DFT results

rhombohedral BaFe₂KO₆ [#166]; r²SCAN+U; formation energy -1.78 eV/atom
monoclinic BeGa₂I₄ [#4]; HSE06; theoretical least direct gap 2.97 eV
B-type CoSi₂/Si (1/3 P in plane 1, doping 3 × 10²⁰ cm⁻³); PBEsol; work of separation 2.63 J/m²; Fermi level's depth in the slab's own bands 0.00 eV
CuScS2 [P3m1]; HSE06; band gap by HSE06 1.89 eV [experiment: band gap = 2.05 eV (powder, diffuse reflection spectroscopy)]
cubic CdOSc₃(111) surface [#221]; r2SCAN; surface energy 1.48 J/m2
Si grown at 900 °C and doped with B to 10^19.4 cm⁻³; HSE (25% exact exchange in Si, 33% in Ge); acceptor level 0.0283 eV
triclinic Ca₂ClF₁₃P₂ [#2]; HSE06; magnetic moment 0.00 μB/atom
Al2O3: α-Al2O3 with 1 C and 2 H added, structure 779b5d; PBEsol; energy from the start -1.16 eV